Calculated properties

| Formula | Space group | System | Functional | Remark | Atomic volume [Å³ per atom] | experiment |
|---|---|---|---|---|---|---|
| AlB2In3N6 | Cm | - | DFT (r2SCAN) | - | 11.1 | - |
| lanthanum copper oxyselenide (LaCuOSe) | P4/nmm | +2% equibiaxial strain in (110) | MACE-MPA-0 (machine-learned potential) | - | 18.8 | unstrained LaCuOSe (P4/nmm): volume 18.19 Å³/atom (diffraction) |
| GeSi3Sn2 | Cm | -2.25% [001] uniaxial strain | DFT (PBEsol) | - | 24.5 | - |
| Cd2SeTe | P3m1 | +3% biaxial strain in the (0001) plane | DFT (PBE) | - | 34.2 | - |
| MgCdSn2O4 | Pm | - | DFT (r2SCAN) | - | 16.7 | - |
| O2PbTeTi | I4mm | at a pressure of 5 GPa | DFT (r2SCAN) | - | 16.8 | - |
| Mg2O3Zn | P-3m1 | -2.4% equibiaxial strain in (0001) | rigid-ion Morse (force field) | - | 9.1 | - |
| Al2C2Hf3Ti | P3m1 | +1.5% equibiaxial strain in (10-10) | DFT (PBEsol) | - | 16.1 | - |
| lithium manganese(II) phosphate (LiMnPO4) | Fdd2 | - | PW91 | not the ground state | 10.9 | LiMnPO4 (Pnma): volume 10.81 Å³/atom (diffraction) |
| ZnSbBiO | P4/nmm | at 3 GPa | DFT (PBEsol) | - | 19.1 | - |
| CFe2NbTa3 | Fd-3m | - | DFT (PBE) | - | 14.3 | - |
| gallium bismide (GaBi) | R-3m | - | DFT (PBEsol) | - | 25.5 | - |
| Be2N4SiSn | Aem2 | - | SevenNet-0+D3(BJ) (machine-learned potential) | - | 9.5 | - |
| AlGa2InP4 | Cm | -2% equibiaxial strain in (010) | GFN1-xTB (tight binding) | - | 22.3 | - |
| Be3MgS2Te2 | R3m | - | DFT (r2SCAN) | - | 20.6 | - |
| gallium monophosphide (GaP) | R-3m | - | MS2 | - | 20.7 | GaP (F-43m): volume 20.24 Å³/atom (diffraction) |
| hexagonal close-packed zinc metal | - | at a pressure of 6 GPa | PET-OMAD-S (machine-learned potential) | doubtful: it relaxed to a cell whose proportions differ from the given one's by over 8% | 13.1 | Zn (P63/mmc) at ambient pressure: volume 15.21 Å³/atom (diffraction) |
| W3Re | Immm | +3% uniaxial strain along [001] | MACE-MPA-0 (machine-learned potential) | - | 15.9 | - |
| InNa3Se2 | Pmmm | - | WC | doubtful: the k-mesh, or the interpolation on it, may be too coarse | 31.2 | - |
| Cd3Pb2Se6Zn | P4/mmm | at a pressure of 0.5 GPa | DFT (r2SCAN) | - | 24.4 | - |
| Si2TiW | Pmc2_1 | -2% [001] uniaxial strain | MACE-MPA-0 (machine-learned potential) | doubtful: it relaxed to a cell whose proportions differ from the given one's by over 8% | 14.1 | - |
| Ba3CrO5 | I4/mcm | - | PBE+U | - | 17.8 | - |
| LiPdPt3 | P2_1/m | - | PET-OMat-S (machine-learned potential) | - | 14.9 | - |
| NiHg4 | Im-3m | at 6 GPa | DFT (r2SCAN) | - | 21.1 | - |